Simulation summary

Sn4Se3S5 [Cm], +2.25% biaxial strain in the (001) plane | LDA | computed band gap: 0.48 eV [expt.: unstrained SnS1.25Se0.75 (alloy, P-3m1): optical gap = 1.71 eV (300 K, piezoreflectance)]
WNbS2Se2 [P-6m2], P = 1.5 GPa | GFN1-xTB (tight binding) | computed band gap: 0.00 eV
TaInSr2O6 [Fm-3m] | LDA | computed band gap: 4.36 eV [expt.: TaInSr2O6 (P21/c): band gap = 3.84 eV (powder, diffuse reflectance)]
beta-gallium(II) sulfide [P63/mmc] | GW (G₀W₀@PBEsol) | computed band gap: 2.38 eV [expt.: band gap = 2.5 eV]